{"compound": "orthorhombic In2TlGaTe4 (indium thallium gallium telluride)", "space_group": "I222", "system": "(100) biaxial strain, ε = -2.4%", "method": "DFT (PBEsol)", "cell parameter a [angstrom]": 7.013, "unit-cell parameter b [angstrom]": 8.091, "unit-cell parameter c [angstrom]": 8.122, "crystallographic density Dx [g/cm^3]": 7.309, "mean nearest-neighbor separation [angstrom]": 2.868, "minimum distance from In to its nearest neighbors [angstrom]": 2.812}
{"compound": "monoclinic NiPdGeSi", "space_group": "P21/m", "method": "DFT (PBE)", "cell parameter a [angstrom]": 5.488, "unit-cell parameter b [angstrom]": 3.449, "unit-cell parameter c [angstrom]": 6.114, "crystallographic density Dx [g/cm^3]": 7.628, "mean nearest-neighbor separation [angstrom]": 2.385, "interaxial angle β in the conventional cell [deg]": 90.31}
{"compound": "trigonal ordered Al0.75Ga0.25N", "space_group": "P3m1", "system": "at a pressure of 3 GPa", "method": "DFT (PBE)", "cell parameter a [angstrom]": 3.135, "unit-cell parameter c [angstrom]": 20.21, "crystallographic density Dx [g/cm^3]": 3.992, "mean nearest-neighbor separation [angstrom]": 1.904, "minimum distance from Al to its nearest neighbors [angstrom]": 1.900, "maximum first-shell Al–neighbour separation r_max [angstrom]": 1.903}
{"compound": "Cs2NaLaCl6", "space_group": "P4/mmm", "system": "at 8 GPa", "method": "DFT (r2SCAN)", "cell parameter a [angstrom]": 7.178, "unit-cell parameter c [angstrom]": 5.249, "crystallographic density Dx [g/cm^3]": 3.932, "mean nearest-neighbor separation [angstrom]": 2.732, "minimum distance from Cs to its nearest neighbors [angstrom]": 3.589, "maximum first-shell Cs–neighbour separation r_max [angstrom]": 3.652, "experiment": "Cs2NaLaCl6 (elpasolite, Fm-3m): density 3.26 g/cm³ (single crystal, Ce-doped)"}
{"compound": "tetragonal MgCuO2 (magnesium copper oxide)", "space_group": "P4mm", "system": "at a pressure of 4 GPa", "method": "rev-vdW-DF2", "cell parameter a [angstrom]": 3.872, "unit-cell parameter c [angstrom]": 9.539, "crystallographic density Dx [g/cm^3]": 4.176, "mean nearest-neighbor separation [angstrom]": 1.948, "minimum distance from O to its nearest neighbors [angstrom]": 1.940, "maximum first-shell O–neighbour separation r_max [angstrom]": 1.955}
{"compound": "orthorhombic TaW intermetallic", "space_group": "Amm2", "method": "DFT (PBE)", "cell parameter a [angstrom]": 4.626, "unit-cell parameter b [angstrom]": 3.228, "unit-cell parameter c [angstrom]": 13.72, "crystallographic density Dx [g/cm^3]": 17.74, "mean nearest-neighbor separation [angstrom]": 2.761, "minimum distance from Ta to its nearest neighbors [angstrom]": 2.752}
{"compound": "tetragonal LaPd2Ge2 (lanthanum palladium germanide)", "space_group": "I4/mmm", "method": "DFT (r2SCAN)", "cell parameter a [angstrom]": 4.385, "unit-cell parameter c [angstrom]": 10.12, "crystallographic density Dx [g/cm^3]": 8.480, "mean nearest-neighbor separation [angstrom]": 2.689, "minimum distance from La to its nearest neighbors [angstrom]": 3.345, "maximum first-shell La–neighbour separation r_max [angstrom]": 3.349, "experiment": "a = 4.338, c = 10.063 Å (CeAl2Ga2 type)"}
{"compound": "rhombohedral Ni3SnPbS2 (nickel tin lead sulfide)", "space_group": "R-3m", "system": "(0001) biaxial strain, ε = +3%", "method": "DFT (PBE)", "cell parameter a [angstrom]": 5.693, "unit-cell parameter c [angstrom]": 13.58, "crystallographic density Dx [g/cm^3]": 7.400, "mean nearest-neighbor separation [angstrom]": 2.370, "minimum distance from Pb to its nearest neighbors [angstrom]": 2.797, "maximum first-shell Pb–neighbour separation r_max [angstrom]": 2.797}
{"compound": "WMoS4", "system": "sheet", "method": "DFT (PBE)", "cell parameter a [angstrom]": 3.186, "unit-cell parameter b [angstrom]": 5.520, "mean nearest-neighbor separation [angstrom]": 2.414, "thickness between the outermost atoms [angstrom]": 3.135}
{"compound": "monoclinic ordered Hf0.25Ti0.75Si", "space_group": "Pm", "method": "DFT (PBE)", "cell parameter a [angstrom]": 5.079, "unit-cell parameter b [angstrom]": 3.681, "unit-cell parameter c [angstrom]": 6.645, "crystallographic density Dx [g/cm^3]": 5.807, "mean nearest-neighbor separation [angstrom]": 2.513, "interaxial angle β in the conventional cell [deg]": 90.51}
{"compound": "orthorhombic K2SnTe3 (potassium tin telluride)", "space_group": "Cmce", "system": "(010) biaxial strain, ε = -0.75%", "method": "DFT (PBE)", "cell parameter a [angstrom]": 23.21, "unit-cell parameter b [angstrom]": 8.825, "unit-cell parameter c [angstrom]": 8.762, "crystallographic density Dx [g/cm^3]": 4.291, "mean nearest-neighbor separation [angstrom]": 3.054, "minimum distance from Sn to its nearest neighbors [angstrom]": 2.771, "experiment": "K2SnTe3 (Cmce): a = 23.151, b = 8.628, c = 8.654 Å (170 K, diffraction, on the paper's own axes)"}
{"compound": "tetragonal Cd2ZnSe3 (cadmium zinc selenide)", "space_group": "I-4m2", "method": "DFT (PBEsol)", "cell parameter a [angstrom]": 4.183, "unit-cell parameter c [angstrom]": 17.96, "crystallographic density Dx [g/cm^3]": 5.572, "mean nearest-neighbor separation [angstrom]": 2.547}